First-principles data

## CoFe₇N₂ (cobalt iron nitride) (P4/mmm)
PBE results
volume: 10.8 Å³ per atom

## O₂Si (P2₁)
PBEsol results
volume: 15.3 Å³ per atom
lab value: O2Si (P3121): volume 12.58 Å³/atom (diffraction)

## ordered InSe₀.₅S₀.₅ (P6₃mc)
PET-OMat-S+D3(BJ) (machine-learned potential) results
volume: 27.9 Å³ per atom

## zinc-blende Si₀.₅Ge₀.₅ (F4̄3m)
r2SCAN results
volume: 21.5 Å³ per atom

## BNa₃Se₃ (C2/c)
LDA results
volume: 22.0 Å³ per atom

## MoFe₃ intermetallic (P6₃/mmc)
PBEsol results
volume: 11.2 Å³ per atom

## WSiC2 (R3m)
PET-OMAD-S (machine-learned potential) results
volume: 11.5 Å³ per atom

## AlAs₂In₂Sb (Imm2)
PBEsol results
volume: 28.4 Å³ per atom

## cubic PdSe₂
SevenNet-0 (machine-learned potential) results
volume: 20.3 Å³ per atom
lab value: PdSe2 (Pbca): volume 21.20 Å³/atom (diffraction)

## ordered LiGa₀.₅Al₀.₅O₂ (C2/m)
MACE-MPA-0 (machine-learned potential) results
volume: 8.7 Å³ per atom

## ordered Ga₀.₄Al₀.₆P₀.₆As₀.₄ (Imm2)
PBE results
volume: 21.9 Å³ per atom

## CHf₂N₂Zr (C2)
MACE-MPA-0 (machine-learned potential) results
volume: 12.0 Å³ per atom

## CGeSi₂ (Pmn2₁)
LDA results
volume: 14.5 Å³ per atom

## ordered Mn₃Si₀.₇₅Ge₀.₂₅ (Pm3̄m)
r2SCAN results
remark: doubtful
volume: 12.3 Å³ per atom

## GaAlSbBi (Cm)
PET-MAD-S 1.6 (machine-learned potential) results
volume: 30.7 Å³ per atom

## ordered In₀.₈Ga₀.₂Sb (R3m)
PET-OMAD-S (machine-learned potential) results
volume: 33.4 Å³ per atom

## Ta3NbN4O4 (Cm)
PBEsol results
volume: 13.4 Å³ per atom

## Na2ZnGeO4 (C2/m)
SevenNet-l3i5 (machine-learned potential) results
volume: 10.9 Å³ per atom
lab value: Na2ZnGeO4 (Pc): volume 13.26 Å³/atom (diffraction)

## ordered In₀.₇₅Al₀.₂₅N (Pm)
PBEsol results
volume: 14.0 Å³ per atom

## YInAl₂O₆ (yttrium indium aluminum oxide) (R32)
PBE results
volume: 10.4 Å³ per atom

## ordered In₀.₆₂₅Ga₀.₁₂₅Al₀.₂₅P (Amm2)
PBE results
volume: 24.2 Å³ per atom

## CSi (P6̄m2)
r2SCAN results
volume: 10.9 Å³ per atom
lab value: CSi (R3m): volume 10.35 Å³/atom (diffraction)

## LiFe₆Ge₄ (lithium iron germanide) (R3̄m)
PBEsol results
volume: 12.4 Å³ per atom
lab value: volume 13.13 Å³/atom (diffraction)

## ZrSnGe2O8 (C222)
rigid-ion Morse (force field) results
volume: 12.0 Å³ per atom